Calculated properties

compound, space group, system, theory, remark, result, measured
FePt4Zn, No. 123, "-4.5% biaxial strain in (001), no Poisson relaxation", r2SCAN, -, density of states within about 0.2 eV of the Fermi energy 0.441 states/eV per atom; near-EF spin polarization -24.46 %; largest local magnetic moment (spin contribution) 3.204 Bohr magnetons; atomic orbital magnetic moment (most magnetic element) 0.045 Bohr magnetons; strain energy 106.8 meV per atom; avg. in-plane stress (+ = tension) -29.92 GPa, -
VFe3, No. 139, lattice parameters set to VPt3 values, r2SCAN+rVV10, doubtful, magnetization M 1.5 μB per atom, -
Pb5S2Se2Te, No. 160, -, mTASK, -, harmonic mean of the directional hole effective masses 0.181 m0, -
Xe, No. 225, -, GAM, -, harmonic mean of the directional hole effective masses 1.912 m0, -
Pb4Cu4TeSSe4, No. 2, -, r2SCAN, -, V/N 24 A^3/atom, -
SrMnF6, No. 149, -, DD-RSH-CAM, -, magnetization M 0.4 μB per atom, -
V2CuSi, No. 40, -, r2SCAN, -, E_f -0.2 eV per atom, -
MgCd2Te3, No. 8, Cm configuration, HSE06, -, V/N 35 A^3/atom, -
HgBe3S3Te, No. 160, -, SOGGA, -, V/N 18 A^3/atom, -
Rh3Al4, No. 166, -, RPA@r2SCAN, -, E_f -0.9 eV per atom, -
baddeleyite-type TiO2, -, "ε_[010] = +3%, uniaxial", HSE06, -, V/N 10 A^3/atom, unstrained TiO2 (P21/c): volume 8.68 Å³/atom (diffraction)
CuPt4Ni3, I4/mmm, -, PBEsol, -, K0 243 GPa, -
Ca5B3O9F, No. 8, -, PBEsol0, -, calculated VBM–CBM gap 6.6 eV, -
Sr4MgZn3Ge4, No. 44, -, HSE06, -, density of states within about 0.4 eV of the Fermi energy 0.147 states/eV per atom, -
V2Sn3Se10, C2/m, -, PBEsol+DMFT, -, calculated VBM–CBM gap 0.0 eV, -
Cu3Pb, No. 59, -, r2SCAN, -, E_f 0.2 eV per atom, -